Computed values

Within PBEsol, B1 lanthanum monotelluride (+0.75% biaxial strain parallel to (110)) is found to have a volume of 33 Å³/atom. Experimentally, unstrained LaTe (Fm-3m) has a volume of 33.32 Å³/atom (diffraction). Within PET-OMat-S (machine-learned potential), HfTi2N3 (space group C2/m) (C2/m order) is found to have a volume of 10 Å³/atom. α-quartz silica was studied in rigid-ion Morse (force field), where its volume equals 13 Å³/atom. In the lab, it shows a volume of 12.56 Å³/atom (diffraction). CoPd3GeSi3 (space group Pm) (+1% biaxial strain in the (001) plane) was studied in PBEsol, where its volume equals 14 Å³/atom.